Calculations on RuTiSr₂O₆ (P4/mmm) ((100)-plane biaxial strain: +2.4%, cell clamped out of plane) with DFT (r2SCAN) yield a calculated Eg of 0.00 eV.

Calculations on Sn₂SrAs₂ (R-3m) with HSE06+D3(BJ) (remark: doubtful: the step to a band edge, which was taken from another method's bands, may not hold here) yield a calculated Eg of 0.00 eV.

Calculations on TaLaO₄ (P-4m2) with hybrid DFT (HSE06) yield a calculated Eg of 3.50 eV.

Calculations on full-Heusler Pd₂LiGe with rev-vdW-DF2 yield a calculated Eg of 0.00 eV. As measured, it has a band gap of 0 eV (a metal, no gap).